Computed values

Experiment gives unstrained Cu2GeS3 (Cc) a band gap of 1.59 eV (exciton photoluminescence). Calculations on orthorhombic Cu2GeS3 (Imm2, orthorhombic) (on the lattice of Cu2GeSe3) with HISS (remark: doubtful) yield a computed smallest direct gap of 0.586 eV.

With r²SCAN0, we obtain for cubic Mg3HgSe4 (P-43m, cubic) (+2.4% biaxial strain in the (111) plane, other dimensions held) a computed band gap of 2.9 eV.

With PET-OMAD-S (machine-learned potential), we obtain for tetragonal CaNiBN (P4/nmm, tetragonal) (remark: without LO-TO splitting) a highest zone-center phonon frequency of 1266 cm⁻¹.

Calculations on monoclinic Si2GeSn (Cm, monoclinic) with DFT (PBEsol) yield a volume of 25 Å³ per atom.